LuYCl6 (space group R3)
functional: r²SCAN0
magnetization M: 0.0 μ_B/atom

Cs2Cr2Cl5F (space group Cc)
functional: r²SCAN+U+rVV10
largest altermagnetic splitting between spin-up and spin-down bands: 0.20 eV
mean altermagnetic spin-splitting energy ⟨ΔE⟩: 0.045 eV
energy gain of the most stable altermagnetic configuration over the lowest non-altermagnetic one: 7.5 meV per magnetic atom

CePt2B (space group P6222)
functional: DFT (r2SCAN)
ρ_calc: 12.99 g/cc
energy relative to competing phases: -11 meV per atom
cohesion energy: 6.37 eV atom⁻¹
DOS at the Fermi level: 0.36 per eV per atom

mu-Ta7Fe6
functional: DFT (PBE)
highest magnetic moment on any atom: 1.44 μB
μ_0M_s: 0.00 T
abs((N_↑ − N_↓)/(N_↑ + N_↓)) at EF: 0.0 %
energy advantage of parallel spin alignment over the best alternative arrangement: -4 meV per magnetic atom

Fe3Co4Ge (space group Im-3m), double counting: fixed, kelvin: 600
functional: PBEsol+DMFT at 600 K with a fixed double counting
DMFT magnetic-ion character of the band-edge states (lesser of the two edge values, 0 if there is no gap or a broad band defines it): 0.0 %

Tl3TaTe4 (space group I-43m)
functional: DFT (r2SCAN)
formation energy per atom: -0.4 eV atom⁻¹

Cs2NaGaSb2 (space group Ibam)
functional: DFT (PBE)
cell volume per atom: 39 A^3/atom

Ag2BaS2 (space group P-3m1)
functional: DFT (r2SCAN)
ρ_calc: 5.75 g/cc
energy relative to competing phases: 19 meV per atom
cohesion energy: 3.79 eV atom⁻¹

CoB (space group P2_13)
functional: DFT (r2SCAN)
K0: 300 GPa

vacancy-ordered double perovskite Cs2ZrBr6 (space group Fm-3m)
functional: G0W0@r²SCAN
calculated smallest vertical QP gap minus fundamental QP gap (G₀W₀ without e–h interaction): 0.02 eV

Li9SbAs2 (space group I4/mmm)
functional: HSE06 with spin-orbit coupling
calculated band gap: 1.4 eV

Li3Bi (space group P6/mmm)
functional: hybrid DFT (HSE06)
calculated band gap: 1.0 eV
lab value: Li3Bi (Fm-3m): band gap = 0.7 eV (thermal gap)

CdSnSeBr2 (space group Pnma)
functional: hybrid DFT (HSE06)
calculated smallest valence-to-conduction band separation at the same k-point: 2.56 eV

EuY2Pt2 (space group R-3)
functional: DFT (r2SCAN)
highest magnetic moment on any atom: 6.82 μB
μ_0M_s: 0.70 T
abs((N_↑ − N_↓)/(N_↑ + N_↓)) at EF: 35 %
energy advantage of parallel spin alignment over the best alternative arrangement: 17 meV per magnetic atom

ScRh3B (space group Cm), no spin
functional: DFT (r2SCAN)
formation energy per atom: -0.8 eV atom⁻¹

Li2AgAs (space group P6_3/mmc)
functional: DFT (r2SCAN)
ρ_calc: 4.79 g/cc
energy relative to competing phases: 2 meV per atom
cohesion energy: 2.77 eV atom⁻¹
DOS at the Fermi level: 0.04 per eV per atom

As2O3 (space group P21)
functional: r²SCAN+D4
ρ_calc: 3.80 g/cc
lab value: As2O3 (arsenolite (cubic), Fd-3m): density = 3.865 g/cm³ (298 K)

Mn3Cr4As2Te6 (space group R-3m)
functional: r²SCAN+rVV10
formation energy per atom: -0.4 eV atom⁻¹

YCo2B5C (space group Imm2)
functional: DFT (PBE)
calculated band gap: 0.0 eV

EuOS (space group Cmce)
functional: the Hubbard-I limit (on PBEsol, with multiplets scaled to measurement)
valence-band-to-4f charge-transfer energy: 2.55 eV
Hubbard-I lanthanide valency: 3

Ba2LuWO6 (space group I4/mmm)
functional: r²SCAN+U
ρ_calc: 8.31 g/cc

GaAl(PO4)2 (space group C2), temperature: 800
functional: PET-MAD
mean linear thermal expansion coefficient from 300 to 800 K by molecular dynamics with a universal interatomic potential: 39.5 ppm/°C

Ag3Cr2P2S10 (space group Cm)
functional: r²SCAN+rVV10
remark: the magnetic order is undecided
magnetization M: 0.0 μ_B/atom

Li9Nd3Cu4 (space group P4/mmm)
functional: DFT (r2SCAN)
remark: 4f moments left out
magnetization M: 0.0 μ_B/atom